Formula	Space group	Case	Functional	Remark	Result	expt.
Al3NiRh	#156	-	r2SCAN	-	average volume per atom 14 A^3/atom	-
Pd5Zn3	#65	-	PBEsol	-	N(E) within ~0.2 eV of EF 0.364 states/eV per atom	-
RhSn2	Cmce	+2% uniaxial strain along [100]	r2SCAN+SOC	doubtful: the average over energy may be far from the value at the Fermi level itself, and can even change the other way	N(E) within ~0.4 eV of EF 0.351 states/eV per atom	-
Mn2CuGa	P4/mmm	-	PET-OMat-S (machine-learned potential)	-	lowest zone-centre optic mode frequency (negative when imaginary) 148.5 cm⁻¹	-
V2FeCo	#123	-	PBEsol	-	net magnetic moment μ 0.6 μB/atom	-
Nd2ScNO3	#107	-	MACE-MPA-0 (machine-learned potential)	-	average volume per atom 14 A^3/atom	-
BaLaFeHfO6	#82	-	PBEsol	not the ground state	average volume per atom 13 A^3/atom	-
MnPb4	#69	under biaxial strain of +2% in the (001) plane, other dimensions fixed	r2SCAN	not the ground state	net magnetic moment μ 0.0 μB/atom	-
Mn3Si2Te6	#163	-	HSE06	not the ground state	largest single-site spin moment (m_max) 4.440 μB	ordered moment = 4.55 μB (for Mn, neutron diffraction)
CAl4Br6O	R3m	on the lattice of CAl4Cl6O	r2SCAN+D3(BJ)	-	average electron effective mass 0.88 m₀	-
Ba2Li2STeF2	#99	-	HSE06	-	average volume per atom 22 A^3/atom	-
HgZn3STe3	R3m	+1.5% biaxial strain in the (0001) plane	PBE0-1/3	-	calculated bandgap 1.8 eV	-
MnCr2SnO6	#146	-	r2SCAN	-	a-axis lattice constant 5.177 Å; c-axis length 13.84 Å; density 5.795 g cm⁻³; average nearest-neighbor distance 1.996 Å	-
Sr2AuZn	P21/m	-	PET-OMat-S (machine-learned potential)	-	bulk modulus B0 29 GPa	-
Cs2RbNbOF5	#107	under biaxial strain of +2% in the (100) plane	PBEsol	-	N(E) within ~0.2 eV of EF 0.549 states/eV per atom; total energy per atom referenced to zero strain 1.734 meV atom⁻¹; average in-plane normal stress (+ tensile, − compressive) 0.830 GPa	-
Mg2PbF6	#162	-	LDA	-	elastic stiffness constant C13 66.76 GPa; elastic stiffness constant C33 95.77 GPa; elastic stiffness constant C44 47.00 GPa; ν_VRH 0.330; vL (polycrystal) 4.967 km/s; transverse wave speed cT in a polycrystalline solid 2.505 km/s	-